Computed values

According to LDA, cubic cesium lead tribromide in Pm-3m has a computed band-gap energy of 1.40 eV.
At the PBEsol level, SnSi4C3Ge2 in P3m1 (at 5 GPa) shows a (V − V0)/V0 of -3.906 %.
At the r2SCAN level, Nb2CrSe4 in C2/m (uniaxially strained by +2% along [100]) (remark: doubtful) shows an average DOS within approximately ±0.2 eV of the Fermi level of 0.764 states/eV per atom, an energy difference ΔE with respect to the unstrained lattice of 3.029 meV per atom and a σ (uniaxial, tension positive) of 2.631 GPa.
According to PBEsol, Cd3BN3 in P4/mmm (under uniaxial strain of +2% in the [100] direction, other dimensions fixed) has an average DOS within approximately ±0.2 eV of the Fermi level of 0.083 states/eV per atom, an energy difference ΔE with respect to the unstrained lattice of 3.220 meV per atom and a σ (uniaxial, tension positive) of 3.854 GPa.
At the WC level, ordered In0.5Ga0.5AlO3 in R3 (under an applied pressure of 5 GPa) shows a mean atomic volume of 9.7 Å^3/atom.
At the PBEsol level, MgCoO2 in Pmc21 (remark: not the ground state) shows a mass per unit volume of 4.129 g/cm³, a nearest-neighbor distance averaged over all atoms of 1.947 angstrom, an a-axis length of 3.285 angstrom, a b-axis length of 5.511 angstrom, a c-axis length of 5.121 angstrom and an average distance from the Co site to its 4 nearest neighbors of 1.952 angstrom.
At the TPSS level, nickel gallium sulfide in C2/m (uniaxially strained by +1.5% along [010]) shows a net magnetization of 0.00 Bohr magnetons per atom.
According to PBEsol+D3(BJ), ordered H2Mg0.5Zn0.5O2 in C2/m (uniaxially strained by +1.5% along [010]) has a computed band-gap energy of 2.90 eV.
At the PBE level, CoAgAl in I4mm shows a mean atomic volume of 14.0 Å^3/atom.
At the PBE+D3(BJ) level, In2GaP2As in Imm2 shows a computed minimum direct band gap of 0.715 eV.
In experiments on TiO2 (phase not stated), the band gap is 3.0 eV (298 K). According to GFN1-xTB (tight binding), fluorite TiO2 in Fm-3m has a computed band-gap energy of 0.44 eV.
Experimentally, unstrained SiO2 (P42/mnm) has an optical gap of 8.75 eV (single crystal, 290 K, optical absorption threshold). At the GLLB-SC level, SiO2 in P6222 (+2% biaxial strain in the (0001) plane, other dimensions held) shows a computed minimum direct band gap of 9.500 eV.
At the PBE level, Er3V2MnGe6 in Cmmm shows a ΔHf of -0.54 eV atom⁻¹.
At the AM05 level, gamma-TiCu in P4/nmm (uniaxially strained by -1.6% along [100]) shows an average DOS within approximately ±0.2 eV of the Fermi level of 0.625 states/eV per atom and an average Fermi velocity of 3.820 10⁵ m/s.
At the PBE level, Zn4Sb2S in P4/mmm shows a mean atomic volume of 23.3 Å^3/atom.
According to PBE, tetragonal CaTiO3 in I4/mcm (+2.25% uniaxial strain along [100], other dimensions held) has a nearest-neighbor distance averaged over all atoms of 2.066 angstrom, a minimum first-shell coordination distance d_min of Ti of 1.957 angstrom and a largest Ti–ligand distance in the first coordination shell of 1.990 angstrom.